CaTi2O4-type magnesium aluminium oxide, Co_Al defect, substituted fraction x = 1/20 by r2SCAN+rVV10 => net spin moment of the cell 4 μB, largest spin moment on one atom 2.973 μB
lizardite-1T (H4Mg3O9Si2) by LDA => volume 9.4 Å³ per atom [experiment: volume = 9.90 Å³/atom (diffraction)]
cubic Bi3In4SbSn4 [P-43m, No. 215] by r2SCAN => energy of mixing from InSnBi and InSnSb in the F-43m structure -0.874 meV/atom
YB4 [P4/mbm], (101) surface, 6.9 Å film by SevenNet-l3i5 (machine-learned potential) => surface energy 1.98 J/m²
monoclinic Cd5MgS2Se4 [Cm, No. 8] by r2SCAN => hole mass (harmonic mean over directions) 0.371 m_e
ZnAlNO [Pca21], (100) surface, 11.0 Å film by PBEsol => ionization potential 5.63 eV
SrY2F8 [C2/m] by HSE06+BSE => binding energy of the lowest direct exciton 1.684 eV, energy of the lowest bright exciton 7.814 eV, onset of strong absorption (10 per μm) 7.973 eV, reflectance at 589 nm 5.745 %, refractive index at 589 nm 1.631, refractive index at 193 nm 1.855
rhombohedral molybdenum triboride [R-3m, No. 166], Al_B defect, substituted fraction x = 1/24 by PBEsol => substitution energy 3.32 eV
cubic dinickel silicide [Fm-3m, No. 225], (111) face, film thickness 12.1 Å by r2SCAN => surface energy 1.51 J/m²
monoclinic Al3As2P [C2, No. 5], (100) face, film thickness 11.9 Å by PBEsol => theoretical band gap 0.95 eV
monoclinic Se2Te4V3 [Cm, No. 8] by LDA (remark: doubtful: it includes the strain energy of another functional's geometry) => energy of mixing from VTe2 and VSe2 in the C2/m structure 8.377 meV/atom
cubic Fe4HfMg [F-43m, No. 216], Hf_Mg (q = 0) defect, supercell size: 24 atoms, reference: pure elements by SevenNet-l3i5 (machine-learned potential) => defect formation energy -1.61 eV
tetragonal F6Li2V [P42/mnm, No. 136], Pb_Li defect, substituted fraction x = 1/8 by r2SCAN => net spin moment of the cell 5 μB, largest spin moment on one atom 1.146 μB
tetragonal Ge2NY4 [I4/mmm, No. 139], (001) face, film thickness 7.5 Å by TM => density of states within about 0.2 eV of the Fermi level 0.751 states/eV per atom
trigonal CF2N2Sr2 [P-3m1, No. 164] by PET-MAD-S 1.6 (machine-learned potential) => volume 16.9 Å³ per atom
rhombohedral C2Mo2V [R-3m, No. 166], (11-20) face, film thickness 8.9 Å by HSE06 => theoretical band gap 0.00 eV
AgIn2AsSe2 [I-4m2] by HSE06 => theoretical band gap 0.57 eV
monoclinic Ag2Rb2S2Se2Zr [C2, No. 5], Ti_Zr defect, substituted fraction x = 1/4 by HSE06 => theoretical widest gap near the Fermi level 2.698 eV, theoretical gap between filled and empty levels 2.698 eV
rhombohedral At2FLa [R3m, No. 160] by r2SCAN+D3(BJ) => energy of formation -2.74 eV per atom
monoclinic InNa2S4Tl [P2/m, No. 10], Cd_Tl defect, substituted fraction x = 1/4 by r2SCAN => theoretical widest gap near the Fermi level 1.095 eV, theoretical gap between filled and empty levels 0.000 eV
trigonal La6RhSb2 [P31m, No. 157], Sn_Sb defect, substituted fraction x = 1/6 by r2SCAN => density of states within about 0.4 eV of the Fermi level 1.123 states/eV per atom
triclinic Ag2Au10La [P-1, No. 2] by r2SCAN => density of states within about 0.4 eV of the Fermi level 0.285 states/eV per atom
ScBi2Se3SCl [Cm] by LDA (remark: doubtful: it includes the strain energy of another functional's geometry) => energy of formation -1.04 eV per atom
monoclinic Al2Sn4Sr3 [C2/m, No. 12], In_Al defect, substituted fraction x = 1/6 by r2SCAN => density of states within about 0.4 eV of the Fermi level 0.169 states/eV per atom